First-principles data

Te2Se7 [P1], under 2 GPa | DFT-PBEsol | volume: 24.2 Å³ per atom
Ca3TiCBi2 [P-6m2] | DFT-PBE | volume: 26.2 Å³ per atom
SrCaO2 [P-6m2] | rigid-ion Morse (force field) | volume: 15.3 Å³ per atom
BaAl2Te4 [I422] | PET-OMat-S (machine-learned potential) | volume: 36.7 Å³ per atom [lab value: BaAl2Te4 (P4/nbm): volume = 34.77 Å³/atom (diffraction)]
BaCrSb2 [I4/mmm], [001] axis strained uniaxially by -1.5% | DFT-PBEsol | volume: 28.4 Å³ per atom
TiGeO4 [P-421m] | SevenNet-0 (machine-learned potential) | volume: 10.3 Å³ per atom
CdZn4Te5 [I-4m2], under 2 GPa | PET-OMat-S (machine-learned potential) | volume: 29.5 Å³ per atom
indium metal (In) [Pm-3m] | DFT (r2SCAN) | volume: 27.9 Å³ per atom [lab value: In (I4/mmm): volume = 25.49 Å³/atom (diffraction)]